Calculations on Y₅Ni₂Bi (I4/mcm) with r²SCAN yield a calculated density of 6.39 g/cc, a formation energy ΔE_cp relative to the most competing phases of 24 meV atom⁻¹, an E_coh of 4.50 eV/atom and a DOS(E_F) of 0.85 per eV per atom.

With r²SCAN, we obtain for TiPt₂Cu (I4/mmm) a calculated band gap E_g of 0.0 eV.

Calculations on the (010) Hf₃TiSn₄O₁₂ surface (Pm) with r²SCAN yield a specific surface energy of 1.1 J/m².

Calculations on GaP with B3LYP yield a calculated band gap E_g of 2.6 eV. In experiments on GaP (F-43m), the band gap is 2.35 eV (an indirect gap, at 1.3 K).